When Ga2BAsSb2 (I-4m2) is calculated with PET-MAD-S 1.6 (machine-learned potential) (remark: without LO-TO splitting), the top zone-centre optical mode is 386 cm⁻¹.
When Co (Fd-3m) is calculated with DFT (r2SCAN), the average DOS within approximately ±0.2 eV of the Fermi level is 0.797 states/eV per atom, the spin polarisation in the vicinity of the Fermi level is -70.71 % and the maximum local spin moment is 1.959 μ_B. When Co (P63/mmc) is measured, the ordered moment is 1.71 μB (powder, for Co).